formula	symmetry	functional	volume [Å³ per atom]	measured
Rb₂Mn₃S₄	No. 72	DFT-PBE	24.2	-
BeB₂C₂	No. 62	DFT-r2SCAN	7.7	-
Bi₃Sb	No. 26	DFT-r2SCAN	35.8	-
Na₂CuO₂	No. 71	DFT-r2SCAN	18.8	-
GeF₂	No. 152	r²SCAN+rVV10	15.5	GeF2 (P212121): volume 16.73 Å³/atom (diffraction)
La₂Se₃	No. 62	DFT-HSE06	28.1	-
NaAuTe	No. 63	rev-vdW-DF2	29.4	NaAuTe (P63/mmc): volume 25.54 Å³/atom (diffraction)
Mn8FeGe	P4/n	DFT-r2SCAN	14.0	-